Al2InGa3N3P3 in P31m, neutral antisite Ga on the Al sublattice (GaAl), 36-atom cell, from the pure elements | GGA-PBEsol | E_form: 1.30 eV
rhombohedral MoS2 | r2SCAN+D3(BJ) | mh* (harmonic average over directions): 0.707 mₑ [experiment: MoS2 (2H, P63/mmc): hole mass = 0.8 m_e (in the basal plane, 20 K, ARPES)]
Mg2ZnSi3N6 in Cm, (010) surface, 4.6 Å film | PW91 | electron affinity (EA): 3.96 eV
Sb4Se3S3 in P2/m | r2SCAN+rVV10 | E_f: -0.28 eV/atom
In5Ga2Sb7 in R3m | SevenNet-0 (machine-learned potential) | E_f: -0.11 eV/atom
In3GaSe3S in P3m1, Ge at the In position (GeIn) (site 1 of 3), under +3% of biaxial strain in the (0001) plane (on the ordered crystal's own axes), 1 in 12 | MACE-MPA-0+D3(BJ) (machine-learned potential) | energy of substitution: 0.86 eV
TaTiZnSi in Fmmm | RPBE | mean density of states in a window of roughly ±0.4 eV centred on EF: 0.550 states/eV per atom
ThPd in Pnma | GGA-PBEsol | E_f: -0.73 eV/atom
ScTiN2 in Pmmn, neutral vacancy on the Ti sublattice (VTi), 32-atom cell | GGA-PBE | mean density of states in a window of roughly ±0.4 eV centred on EF: 0.200 states/eV per atom
defect chalcopyrite CdAl2Te4 in I-4 | HSE06 hybrid DFT | computed maximum bandgap in the neighbourhood of the Fermi energy: 2.424 eV | computed HOMO-LUMO energy gap ΔEHL: 2.424 eV
BaSrZrTiO6 in F-43m | r2SCAN0 | computed E_gap: 5.05 eV
Al6PN5 in Cm | GGA-PBEsol | Al–neighbour distance averaged over the 3 closest atoms: 1.922 angstrom
Hf3CrN4 in P4/mmm | r2SCAN meta-GGA | mean density of states in a window of roughly ±0.4 eV centred on EF: 0.292 states/eV per atom | spin polarization around the Fermi energy: 21.77 % | maximum atom-resolved spin moment: 3.111 μB
rocksalt LuS(110) in Fm-3m, 7.5 Å film | PET-OMAD-S (machine-learned potential) | specific surface energy: 0.75 J/m²
rutile GeO2(001) in P42/mnm, 4.3 Å film | SevenNet-0+D3(BJ) (machine-learned potential) | specific surface energy: 2.24 J/m²
VIr3(100) in I4/mmm, 9.5 Å film | PBE+rVV10L (remark: doubtful: it includes the strain energy of another functional's geometry) | specific surface energy: 3.51 J/m²
SiP2 in Pbam, neutral vacancy on the Si sublattice (VSi) (site 1 of 2), 48-atom cell, P-rich | SevenNet-0+D3(BJ) (machine-learned potential) | E_form: 1.16 eV
Al4As3Sb in Cm, neutral interstitial H atom (H(i)), under +1.2% of biaxial strain in the (10-10) plane (on the ordered crystal's own axes), 32-atom cell, from the pure elements | r2SCAN+D4 (remark: doubtful: it includes the strain energy of another functional's geometry) | E_form: 1.69 eV
WMoS4 in R3m, Sb substituting for S (site 4 of 4), 1 in 16 | vdW-DF-cx (remark: doubtful: the moment doesn't fit the electron count, so bands are partly filled on this k-mesh) | total spin magnetic moment of the cell: 0.639 μB | maximum atom-resolved spin moment: 0.145 μB
Rb2ClBr(110) in P4/mmm, 8.7 Å film | PBE0@PBE | computed Eg (direct): 5.700 eV
ZrTaC2 in P4/mmm, Mo at the Ta position (MoTa), under -1.6% of biaxial strain in the (001) plane, 1 in 8 | GGA-PBE | energy of substitution: 1.56 eV
TaNbC, (11-20) slab, about 9 Å thick, with Hf for the outermost Ta | r2SCAN meta-GGA | E_vac − EF: 3.24 eV
WC-type TaN(11-20), 5.9 Å film | GGA-PBE | specific surface energy: 3.00 J/m²
TaInS2 in P-6m2, (11-20) surface, 4.9 Å film | GGA-PBE | mean density of states in a window of roughly ±0.2 eV centred on EF: 0.464 states/eV per atom